DFT results

Cd1 F2, nanosheet, uniaxial Δa/a0 = +0.8%, with a the shortest lattice vector | RPBE | ionization energy 8.58 eV
monoclinic Al2 Ga3 In1 N6 (Cm, monoclinic), (001) in-plane biaxial strain of +3% | DFT-LDA | total energy per atom referenced to zero strain 20.67 meV atom⁻¹ | mean biaxial stress (tension positive) 9.483 GPa
monoclinic F5 In1 O1 Sb1 (C2/m, monoclinic), strained +2.25% in shear between [001] and [010] | GGA-PBEsol (remark: doubtful) | harmonic average of the effective mass of holes over crystal directions 2.084 m0
Pb4SnSe5 (I4/mmm), -1% biaxial strain in the (001) plane | GGA-PBE | average volume per atom 29.1 Å3/atom
zinc-blende MgS | WC | calculated VBM–CBM gap 3.31 eV
TiGeSi (F222), -3% uniaxial strain along [001], other dimensions held | GGA-PBE | DOS near EF (about ±0.2 eV) 0.340 states/eV per atom | total energy per atom referenced to zero strain 16.59 meV atom⁻¹ | uniaxial stress (tension positive) -11.89 GPa
tetragonal Sb1 Se3 (P4/mmm, tetragonal), strained +1.8% in shear between [001] and [100] | PET-OMat-S (machine-learned potential) | total energy per atom referenced to zero strain 0.194 meV atom⁻¹ | tangential stress 0.135 GPa
SbNbH8 (C2/m) | PBE+D3(BJ) | average volume per atom 7.5 Å3/atom
zinc-blende AlAs (F-43m) | r²SCAN | average volume per atom 22.9 Å3/atom; vs experiment: volume 22.67 Å³/atom (diffraction)
W4GaAlC2 (P-6m2), +1% uniaxial strain along [0001] | DFT-LDA | DOS near EF (about ±0.2 eV) 0.580 states/eV per atom
tetragonal As2 Ca1 Pd2 (I4/mmm, tetragonal) | r²SCAN | DOS near EF (about ±0.2 eV) 0.363 states/eV per atom
InAl2P3 (R3) | GFN1-xTB (tight binding) | average volume per atom 23.1 Å3/atom